| Formula | Symmetry | System | expt. | Functional | Remark | Result |
|---|---|---|---|---|---|---|
| ilmenite NiTiO3 | R-3 | - | highest zone-centre phonon 705 cm⁻¹ (powder, Raman spectroscopy) | B3LYP | without LO-TO splitting | highest zone-center phonon 708 cm-1 |
| Rb2ZrF6 | P-3m1 | - | - | PET-OMAD, harmonic, on a structure that the potential relaxed and DFT didn't | without LO-TO splitting | highest zone-center phonon 563 cm-1 |
| face-centered cubic platinum | - | - | shear modulus 61 GPa (fcc, commercial purity), Young's modulus 168 GPa (fcc), Poisson's ratio 0.39 (298 K, annealed), C11 347 GPa (fcc), C12 250.7 GPa (single crystal, 300 K) | vdW-DF2 | - | isotropic shear modulus 25.3 GPa; isotropic Young's modulus 72.4 GPa; isotropic Poisson's ratio 0.430; elastic constant C11 202 GPa; elastic constant C12 157 GPa; elastic constant C13 157 GPa |
| orthorhombic Cs2HgSn3S8 (cesium mercury tin sulfide) | P2_12_12_1 | - | band gap 2.72 eV (orthorhombic) | PBE0 | - | calculated least direct gap 3.62 eV |
| tetragonal Ba2ZrS4 (barium zirconium sulfide) | I4/mmm | - | - | revPBE+D3 | - | volume 27.2 Å³/atom |
| CdSc2S4 | Fd-3m | - | a = 10.726 Å (experimental value from ICSD) | PBE0 | - | lattice constant a 10.770 Å |
| CuN3 | I41/a | - | - | r²SCAN | - | volume 12.8 Å³/atom |
| cubic hafnium(IV) nitride | I-43d | - | a = 6.702 Å (powder) | rVV10 | - | lattice constant a 6.785 Å |
| LiCrGe2O6 pyroxene | - | - | a = 9.792, b = 8.715, c = 5.335 Å (monoclinic pyroxene, low-temperature, 2 K, neutron powder diffraction, on the paper's own axes) | BLYP | - | lattice constant a 9.736 Å; lattice constant b 8.923 Å; lattice constant c 5.473 Å; cell angle β 102.76 degrees |
| ferberite (FeWO4) | P2/c | - | formation enthalpy -1155 kJ/mol (298 K) | rev-vdW-DF2 | - | formation energy -1.92 eV/atom |
| YIG (YIG) | - | - | longitudinal speed of sound 7.193 km/s (garnet, 293 K, Hill average of single-crystal elastic constants, ultrasonic pulse), transverse speed of sound 3.886 km/s (garnet, 293 K, Hill average of single-crystal elastic constants, ultrasonic pulse), Debye temperature 560 K (from elastic constants) | PBEsol | - | longitudinal speed of sound 6.86 km/s; transverse speed of sound 3.58 km/s; Debye temperature 529 K |
| triclinic Pb2V2O5(SeO3)2 | P-1 | - | - | r²SCANh | - | lattice constant a 6.859 Å; lattice constant b 7.178 Å; lattice constant c 9.850 Å; cell angle α 96.70 degrees; cell angle β 93.66 degrees; cell angle γ 95.66 degrees |
| wurtzite GaN | P63mc | - | a = 3.188, c = 5.183 Å (wurtzite) | HSEsol | - | lattice constant a 3.161 Å; lattice constant c 5.142 Å |
| B1 lithium chloride | - | - | shear modulus 19.26 GPa (rock salt, 295 K, Hill average of measured single-crystal constants, ultrasonic pulse), Young's modulus 47.97 GPa (NaCl structure, polycrystal, 298 K, Voigt-Reuss-Hill average of single-crystal constants, from single-crystal elastic constants), Poisson's ratio 0.248 (rock salt, 295 K, Hill average of single-crystal constants, ultrasonic pulse), C11 49.27 GPa (single crystal, 295 K), C12 22.8 GPa (rock-salt, single crystal, 298 K) | PBE+D3 | - | isotropic shear modulus 26.0 GPa; isotropic Young's modulus 63.3 GPa; isotropic Poisson's ratio 0.218; elastic constant C11 68.4 GPa; elastic constant C12 21.9 GPa; elastic constant C13 21.9 GPa |
| Y3Sc2Al3O12 garnet | - | - | volume 11.55 Å³/atom (diffraction) | RPBE | - | volume 12.3 Å³/atom |
| chalcopyrite copper indium diselenide | I-42d | - | bulk modulus 53.6 GPa (chalcopyrite) | HSE06+D3 | - | bulk modulus 66 GPa |
| tetragonal lanthanum oxychloride | - | on the r2SCAN structure | - | HSE06 with spin-orbit coupling | - | calculated band gap 5.64 eV |
| chalcopyrite CuAlS2 | I-42d | - | - | vdW-DF-cx | - | isotropic shear modulus 34.3 GPa; isotropic Young's modulus 91.1 GPa; isotropic Poisson's ratio 0.327; elastic constant C11 115 GPa; elastic constant C12 71.7 GPa; elastic constant C13 74.8 GPa |
| B3 aluminum phosphide | - | - | zone-centre TO phonon 13.2 THz | AM05 | - | TO phonon at Γ 433 cm⁻¹ |
| cubic Laves phase GdPt2 | - | - | net moment 2.33 μB/atom (roughly, by magnetic measurements) | PBEsol | in its own antiferromagnetic order | magnetic moment 0.00 μB/atom |
| MnIrSn | F-43m | - | - | revPBE | in its own antiferromagnetic order | magnetic moment 0.00 μB/atom |
| rhombohedral cesium germanium bromide | R3m | - | a = 7.905, c = 9.976 Å (powder X-ray diffraction) | r²SCAN+D3 | - | lattice constant a 7.857 Å; lattice constant c 9.918 Å |
| fcc strontium | - | - | volume 56.32 Å³/atom (diffraction) | r²SCAN+rVV10 | - | volume 56.2 Å³/atom |
| monoclinic sodium triborate | P2_1/c | - | - | r²SCAN+rVV10 | - | cohesive energy 6.39 eV per atom |